compound & symmetry & functional & cell volume per atom [Å³ per atom] & expt. \\
\hline
BaCm$_{2}$Si$_{2}$S$_{8}$ & Cc & DFT-r2SCAN & 24.6 & - \\
AcCu2GaS4 & I222 & DFT-r2SCAN & 21.0 & - \\
rubidium neptunium fluoride (RbNpF$_{6}$) & R$\bar{3}$ & DFT-r2SCAN & 17.2 & - \\
LaRhPd2Al4 & R-3m & DFT-r2SCAN & 18.0 & - \\
titanium tantalum sulfide (TiTaS$_{4}$) & C2/m & r²SCAN+rVV10 & 19.4 & - \\
scandium manganese boride (Sc$_{2}$MnB$_{6}$) & Pbam & DFT-r2SCAN & 9.1 & - \\
lanthanum copper americium oxide (La$_{3}$Cu$_{2}$AmO$_{8}$) & P4mm & r²SCAN+U & 14.0 & - \\
Sr3WN3 & Cmcm & DFT-r2SCAN & 19.6 & - \\
PaLiAt$_{6}$ & C2 & r²SCAN+rVV10 & 43.2 & - \\
P & C2/m & r²SCAN+rVV10 & 25.9 & P (Cmce): volume = 19.03 Å³/atom (293 K, diffraction) \\
nickel molybdenum telluride (NiMo$_{6}$Te$_{8}$) & P1 & DFT-r2SCAN & 24.7 & - \\
ThK$_{2}$Br$_{2}$Cl$_{4}$ & I4/mmm & r²SCAN+rVV10 & 32.5 & - \\
ZnGdCsPo$_{3}$ & Cmcm & r²SCAN+rVV10 & 38.1 & - \\
BeN$_{6}$O$_{14}$ & Fdd2 & r²SCAN+rVV10 & 11.4 & - \\
cesium niobium vanadium fluoride (Cs$_{2}$NbV$_{3}$F$_{12}$) & R$\bar{3}$m & r²SCAN+U & 16.9 & - \\
C$_{6}$H$_{11}$N$_{3}$O$_{6}$ & P$\bar{1}$ & r²SCAN+rVV10 & 8.7 & volume = 9.32 Å³/atom (173 K, diffraction) \\